Calculated properties

formula & symmetry & case & theory & remark & ω$_{max}$(Γ) [1/cm] & lab value \\
\hline
B1 LaP & - & +3% equibiaxial strain in (001), other strain components zero & PET-OMAD-S (machine-learned potential) & without LO-TO splitting & 167 & - \\
hexagonal TaAs$_2$ (tantalum arsenide) & P6$_2$22, No. 180 & - & PBEsol & without LO-TO splitting & 208 & TaAs2 (C2/m): highest zone-centre phonon = 286 cm⁻¹ (by Raman scattering, on a single crystal) \\
trigonal WSiC$_2$ & P3m1, No. 156 & - & PET-OMat-S (machine-learned potential) & without LO-TO splitting & 845 & - \\
orthorhombic NbW$_3$Se$_8$ (niobium tungsten selenide) & Pmm2, No. 25 & - & GFN1-xTB (tight binding) & without LO-TO splitting & 303 & - \\
Ti3PtSi4 & Pm & - & PET-OMat-S (machine-learned potential) & without LO-TO splitting & 438 & - \\
trigonal InGaAlAs$_3$ (indium gallium aluminum arsenide) & P3m1, No. 156 & - & PBE+D3(BJ) & without LO-TO splitting & 366 & - \\
trigonal CdHgBe$_2$S$_4$ (cadmium mercury beryllium sulfide) & P3m1, No. 156 & +1.5% uniaxial strain parallel to [0001] & PBEsol & without LO-TO splitting & 604 & - \\
BiSbSTe$_2$ & - & freestanding sheet & SevenNet-l3i5+D3(BJ) (machine-learned potential) & without LO-TO splitting & 246 & - \\
hexagonal intermetallic CoCu & P$\bar{6}$m2, No. 187 & - & PBEsol & without LO-TO splitting & 277 & - \\
tetragonal Sc$_2$O$_2$Se & I$\bar{4}$m2, No. 119 & - & PBE & without LO-TO splitting & 569 & - \\
monoclinic Cu$_2$In$_2$SeS$_3$ & C2, No. 5 & - & PET-MAD-S 1.6 (machine-learned potential) & without LO-TO splitting & 308 & - \\
orthorhombic Y$_3$Sc$_4$InN$_8$ (yttrium scandium indium nitride) & Pmmm, No. 47 & - & PBEsol & without LO-TO splitting & 653 & - \\
MoTe$_2$ (molybdenum telluride) & - & freestanding sheet, biaxially strained in plane by +3.6% & Stillinger-Weber (force field) & without LO-TO splitting & 333 & - \\
PdTe2 & P-3m1 & - & CHGNet 0.3.0 (machine-learned potential) & without LO-TO splitting & 143 & - \\
chalcopyrite AgGaSe$_2$ & - & - & PET-OMAD-S (machine-learned potential) & without LO-TO splitting & 234 & highest zone-centre phonon = 252.1 cm⁻¹ (polarised infrared spectroscopy) \\
hexagonal Ge & P6$_3$/mmc, No. 194 & - & PBEsol & without LO-TO splitting & 118 & Ge (Fd-3m): highest zone-centre phonon = 301 cm⁻¹ (Raman spectroscopy) \\